LDA run on Ga2PSb (P-4m2) (remark: without LO-TO splitting) finished: highest Γ-point phonon frequency = 338 cm^-1
LDA run on rutile SnO2 (P42/mnm), -3% uniaxial strain along [001] (remark: without LO-TO splitting) finished: highest Γ-point phonon frequency = 754 cm^-1 [lab value: unstrained SnO2 (rutile, P42/mnm): highest zone-centre phonon 779.2 cm⁻¹ (powder, Raman)]
PET-OMat-S (machine-learned potential) run on BaPd2Bi2 (P4/mmm) (remark: without LO-TO splitting) finished: highest Γ-point phonon frequency = 153 cm^-1
PET-OMAD-S (machine-learned potential) run on Sn2Ge3SiN8 (Cm), +1.5% biaxial strain in the (001) plane (remark: without LO-TO splitting) finished: highest Γ-point phonon frequency = 836 cm^-1
SevenNet-0 (machine-learned potential) run on Hf2Ru3Si3V (Amm2) (remark: without LO-TO splitting) finished: highest Γ-point phonon frequency = 430 cm^-1
PBE run on InN (F-43m), -2.4% biaxial strain in the (001) plane (remark: without LO-TO splitting) finished: highest Γ-point phonon frequency = 461 cm^-1 [lab value: InN (F-43m): highest zone-centre phonon 457 cm⁻¹ (film, Raman scattering)]
vdW-DF-cx run on MgSe2Zn (P3m1) (remark: without LO-TO splitting) finished: highest Γ-point phonon frequency = 298 cm^-1
PBE run on HfGeO4 (I41/a), +0.75% uniaxial strain along [110] (remark: without LO-TO splitting) finished: highest Γ-point phonon frequency = 745 cm^-1
PET-OMat-S (machine-learned potential) run on AlCuPt (P3m1) (remark: without LO-TO splitting) finished: highest Γ-point phonon frequency = 333 cm^-1
PBE run on LaAlO3 (lanthanum aluminate) (P3m1) (remark: without LO-TO splitting) finished: highest Γ-point phonon frequency = 728 cm^-1
MACE-MPA-0+D3(BJ) (machine-learned potential) run on BSb, sheet (remark: without LO-TO splitting) finished: highest Γ-point phonon frequency = 687 cm^-1
GFN1-xTB (tight binding) run on Ge3Si (C2/m), +3% uniaxial strain along [001], other dimensions held (remark: without LO-TO splitting) finished: highest Γ-point phonon frequency = 393 cm^-1